{"compound": "HfSnSeS2", "space_group": "Pnma", "method": "r2SCAN+rVV10", "enthalpy of formation [eV per atom]": -1.26}
{"compound": "lanthanum yttrium mercury nitride La4Y26HgN30", "space_group": "P4/mmm", "method": "r2SCAN", "enthalpy of formation [eV per atom]": -1.84}
{"compound": "yttrium aluminum carbide YAl3C3", "space_group": "P-31m", "method": "r2SCAN", "enthalpy of formation [eV per atom]": -0.28}
{"compound": "NaCaSbO4", "space_group": "Pnma", "method": "r2SCAN", "enthalpy of formation [eV per atom]": -2.25}
{"compound": "hafnium titanium oxide HfTi3O8", "space_group": "Cm", "method": "r2SCAN+rVV10", "enthalpy of formation [eV per atom]": -3.44}
{"compound": "SrLa4O6", "space_group": "Cmcm", "method": "r2SCAN", "enthalpy of formation [eV per atom]": -3.25}
{"compound": "Hf8InSi8Sb4Te4", "space_group": "Cmmm", "method": "r2SCAN+rVV10", "enthalpy of formation [eV per atom]": -0.64}
{"compound": "CdZnSi2As4", "space_group": "I-4", "method": "r2SCAN", "enthalpy of formation [eV per atom]": -0.23}
{"compound": "Ni2MnIn", "space_group": "Fm-3m", "method": "r2SCAN", "enthalpy of formation [eV per atom]": -0.21, "experiment": "formation enthalpy = -97.99 kJ/mol (298 K, direct reaction calorimetry)"}
{"compound": "barium cadmium aluminum sulfide BaCd4Al12S21", "space_group": "Fmm2", "method": "r2SCAN+rVV10", "enthalpy of formation [eV per atom]": -1.22}
{"compound": "Al35P36H3", "space_group": "P3m1", "method": "r2SCAN", "enthalpy of formation [eV per atom]": -0.69}
{"compound": "Ru2Pd", "space_group": "P-3m1", "method": "r2SCAN", "enthalpy of formation [eV per atom]": 0.05}
{"compound": "niobium silver telluride Nb6AgTe", "space_group": "Cmcm", "method": "r2SCAN", "enthalpy of formation [eV per atom]": -0.06}
{"compound": "La4GeS3", "space_group": "I4/mmm", "method": "r2SCAN+rVV10", "enthalpy of formation [eV per atom]": -2.14}
{"compound": "NiPdAl2 intermetallic", "space_group": "Fm-3m", "method": "r2SCAN", "enthalpy of formation [eV per atom]": -0.74}
{"compound": "IrSi23O47F", "space_group": "Amm2", "method": "r2SCAN0", "enthalpy of formation [eV per atom]": -2.85}